DFT results

We ran r²SCAN on tetragonal CdHgSe4Ti [I-4] and found that its volume is 28.0 Å³ per atom.

When orthorhombic CdMnSSe [Pmm2] (↑↓↑↓ spin stacking of (010) planes) is calculated with revPBE0, the net moment is 0.00 μB per atom.

We ran LAK on tetragonal Ag5Li3 [P4/mmm] (under an applied pressure of 3 GPa) and found that its density of states within about 0.2 eV of the Fermi level is 0.316 states/eV per atom.

When tetragonal Au2Ga2Sr [P4/nmm] (under an applied pressure of 4 GPa) is calculated with r²SCAN, the lattice constant a is 4.432 Å, the lattice constant c is 10.39 Å, the density is 10.11 g/cm³, the mean distance to the nearest neighbour is 2.719 Å, the shortest distance from Au to its first shell of neighbours is 2.524 Å and the longest distance from Au to its first shell of neighbours is 2.590 Å.

When tetragonal MoNbTaW [P4/nmm] is calculated with LDA, the calculated band gap is 0.00 eV.

When hexagonal ordered GaTe0.25Se0.75 [P63mc] ([1-100] axis strained uniaxially by +1.5%) is calculated with PET-OMAD-S+D3(BJ) (machine-learned potential), the volume is 24.3 Å³ per atom.

We ran MACE-MPA-0 (machine-learned potential) on PtSiGe [Imma] and found that its shear modulus (Hill average) is 31.01 GPa, its Young's modulus (Hill average) is 86.58 GPa, its highest zone-centre vibration of the computed cell is 311.8 cm⁻¹, its energy relative to the P4/nmm order is 38.40 meV/atom, its Poisson's ratio (Hill average) is 0.396 and its longitudinal speed of sound in a polycrystal is 4.400 km/s.

We ran rVV10 on monoclinic C7H5IO2 [P21] (under an applied pressure of 1.5 GPa) and found that its hole mass (harmonic mean over directions) is 1.384 m_e.

When triclinic Cu4NbTi4W3 [P-1] (under an applied pressure of 10 GPa) is calculated with HSE12s, the volume is 14.1 Å³ per atom.

When Hf2CrNi [P4/mmm] (on the lattice of Hf2CrPt) is calculated with vdW-DF-C09, the density of states within about 0.2 eV of the Fermi level is 1.149 states/eV per atom, the mean Fermi velocity is 2.820 10⁵ m/s, the spin polarisation near the Fermi level is -33.99 % and the largest spin moment on one atom is 1.220 μB.

We ran PBEsol on orthorhombic S2Se2SnZn3 [Cmm2] and found that its volume is 22.6 Å³ per atom.

We ran rev-vdW-DF2 on MnSe2 [R-3m] and found that its volume is 20.2 Å³ per atom. Measurements on MnSe2 (Pa-3) find a volume of 22.02 Å³/atom (diffraction).